Calculated properties

epsilon-Ag3Sn (Pmmn, orthorhombic), Zn_Ag defect (site 1 of 2), 16.7% Zn substitution by DFT (PBEsol) -> density of states within about 0.4 eV of the Fermi level 0.262 states/eV per atom
orthorhombic WMoPt2 (Pmm2, orthorhombic), Au_Pt defect (site 1 of 2), 12.5% Au substitution by rVV10 -> density of states within about 0.4 eV of the Fermi level 0.657 states/eV per atom
Ti4CdAlC2 (P-6m2) by DFT (PBEsol) -> density of states within about 0.4 eV of the Fermi level 0.545 states/eV per atom
tetragonal HfZr2CN2 (I4mm, tetragonal), Ti_Hf defect, 1-in-5 replacement by DFT (PBE) -> density of states within about 0.4 eV of the Fermi level 0.261 states/eV per atom
orthorhombic W2HfTiO8 (Pmmm, orthorhombic) by DFT (PBE) -> density of states within about 0.4 eV of the Fermi level 0.480 states/eV per atom
tetragonal CuBiOTe (P4/nmm, tetragonal), N_O defect, 25% N substitution by DFT (r2SCAN) -> density of states within about 0.4 eV of the Fermi level 0.216 states/eV per atom
tetragonal TiSb2 (I4/mcm, tetragonal) by SCAN -> density of states within about 0.4 eV of the Fermi level 0.408 states/eV per atom
hexagonal Mn2P (P-62m, hexagonal) by PW91 -> density of states within about 0.4 eV of the Fermi level 0.839 states/eV per atom, spin polarisation near the Fermi level 31.53 %, largest spin moment on one atom 2.728 μB [measured: ordered moment 0.02 μB (hexagonal, for Mn, 4.2 K, Mn I site)]
trigonal Ge7C (P3m1, trigonal), P_Ge defect (site 5 of 7), 1-in-28 replacement by DFT (r2SCAN) -> density of states within about 0.4 eV of the Fermi level 0.136 states/eV per atom
beta-MnO2 (P42/mnm, tetragonal) by DFT (LDA) -> density of states within about 0.4 eV of the Fermi level 0.276 states/eV per atom, largest spin moment on one atom 2.583 μB [measured: ordered moment 2.34 μB (for Mn)]
cubic FeCoTi2 (Fm-3m, cubic) by DFT (r2SCAN) (remark: doubtful) -> density of states within about 0.4 eV of the Fermi level 0.485 states/eV per atom, spin polarisation near the Fermi level 46.84 %, shear modulus (Hill average) 88.42 GPa, Young's modulus (Hill average) 221.9 GPa, largest spin moment on one atom 1.417 μB, energy of mixing from FeTi and CoTi in the Pm-3m structure -6.530 meV/atom
rhombohedral HfTaC2 (R-3m, rhombohedral), W_Ta defect, 14.3% W substitution by DFT (PBEsol) -> density of states within about 0.4 eV of the Fermi level 0.278 states/eV per atom
Fe3Au5 (P2/m) by DFT (LDA) (remark: doubtful) -> density of states within about 0.4 eV of the Fermi level 0.800 states/eV per atom, spin polarisation near the Fermi level -61.06 %
monoclinic Pt4NiPdSi3 (Pm, monoclinic) by AM05 -> density of states within about 0.4 eV of the Fermi level 0.221 states/eV per atom, energy of mixing from Pt4Pd2Si3 and Pt4Ni2Si3 in the Amm2 structure -5.739 meV/atom
cubic ReO3 (Pm-3m), W substituting for Re, 1 in 8 by DFT (r2SCAN) -> density of states within about 0.4 eV of the Fermi level 0.239 states/eV per atom
hexagonal MoN (P63/mmc, hexagonal), at a (0001) biaxial strain of -0.8% by optB88-vdW -> density of states within about 0.4 eV of the Fermi level 0.408 states/eV per atom